DFT results

Within PBE, ZnCuCe (Imm2) is found to have a volume per atom of 19.7 A^3/atom. Within GFN1-xTB (tight binding), 4H-carborundum (-4.5% biaxial strain parallel to (0001)) is found to have a volume per atom of 10.5 A^3/atom. In the lab, unstrained SiC (24-layer polytype, R3m) shows a volume of 10.37 Å³/atom (diffraction). InAl2As2Sb (Imm2) (+0.8% uniaxial strain along [010]) was studied in PBEsol, where its volume per atom equals 26.5 A^3/atom. Within LDA, ordered GaP0.5Sb0.5 (R3m) (at 8 GPa) is found to have a volume per atom of 21.7 A^3/atom.